Simulation summary

Formula; Space group; System; Theory; Remark; Volume [Å³/atom]; measured
triclinic Zn3P2O8; P-1; -; r2SCAN+D4; -; 11; Zn3P2O8 (C2/c): volume 12.80 Å³/atom (diffraction)
Sc6WO12; R-3; +2.4% biaxial strain in the (0001) plane; PET-OMAD-S+D3(BJ) (machine-learned potential); -; 11; unstrained Sc6WO12 (R-3): volume 11.64 Å³/atom (diffraction)
Ta5Mo; Cmmm; at 4 GPa; EAM (force field); -; 17; -
Ti2Pt3; Cmcm; -; PET-MAD-S 1.6 (machine-learned potential); -; 16; -
tetragonal Al2Cu4Ni; I4mm; -; r2SCAN meta-GGA; -; 12; -
monoclinic MgAgCaSr; Cm; -; DFT (PBEsol); -; 31; -
PbRu2S6; P-31m; -; HISS; -; 18; -
triclinic Ga2MgSSe3; P1; [001] axis strained uniaxially by +1%; r2SCAN meta-GGA; -; 25; -
orthorhombic CrCaO4; Imma; -; r2SCAN meta-GGA; -; 14; CrCaO4 (I41/amd): volume 13.89 Å³/atom (diffraction)
C4H5N3O2; P1; -; rVV10; -; 9; volume 9.69 Å³/atom (105 K, diffraction)
tetragonal GaFeMnW; P4222; at 5 GPa; MACE-MPA-0 (machine-learned potential); -; 13; -
Cu2CdIn2Se5; Cm; -0.8% biaxial strain in the (001) plane; DFT (PBEsol); -; 25; -
hexagonal TaCsCl3; P63/mmc; -; PET-MAD-S 1.6 (machine-learned potential); -; 27; -
Mo2WCo5Ni4; Pmm2; at 4 GPa; DFT (PBEsol); -; 11; -
wurtzite MgSe; P63mc; -2.25% uniaxial strain along [1-100]; DFT (PBEsol); -; 26; -
hexagonal LiBaSi; P63/mmc; -; r2SCAN meta-GGA; doubtful: it relaxed to a cell whose proportions differ from the given one's by over 8%; 29; -
monoclinic Ni3Pt2Co2; C2/m; [010] axis strained uniaxially by +0.8%; HSE06 hybrid DFT; doubtful: it relaxed to a cell whose proportions differ from the given one's by over 8%; 13; -
Lu3PdNi2; P4/mmm; -2% biaxial strain in the (100) plane; r2SCAN meta-GGA; -; 18; -
orthorhombic Fe3B; Pnma; [001] axis strained uniaxially by +1%; MACE-MPA-0 (machine-learned potential); -; 10; -
rhombohedral SnGa2MgO6; R3; -; SevenNet-0 (machine-learned potential); -; 11; -
tetragonal Ba2PVN4; P4mm; -; SevenNet-l3i5 (machine-learned potential); -; 16; -
orthorhombic Zn3Cd2MgTe6; Pmm2; -; DFT (PBEsol); -; 31; -
PbZnBiH; P3m1; -; optPBE-vdW; -; 23; -
tetragonal Al5Ti4Pt; P4/m; [001] axis strained uniaxially by +1.2%; r2SCAN-L; -; 16; -
tetragonal Pd3Cr; I4/mmm; (001) in-plane biaxial strain of -1.6%; rMS-RPBEl; doubtful; 14; -
rhombohedral In4Pb3O9; R32; -; r2SCAN meta-GGA; -; 15; -
tetragonal ordered In0.2Al0.8P0.8As0.2; I-4; -; DFT (PBEsol); -; 22; -
rhombohedral ordered Hg0.5Zn0.5Se0.5Te0.5; R3m; -; PET-OMat-S (machine-learned potential); -; 30; -
rhombohedral Ga6BAs7; R3m; -; GFN1-xTB (tight binding); -; 22; -
ZnIrF6; R-3; -; SevenNet-0 (machine-learned potential); -; 14; -
rhombohedral In2Zn3Se6; R3; [11-20] axis strained uniaxially by +0.75%; DFT (PBEsol); -; 25; -
SnB2ZrO6; R-3; -; DFT (PBEsol); -; 12; -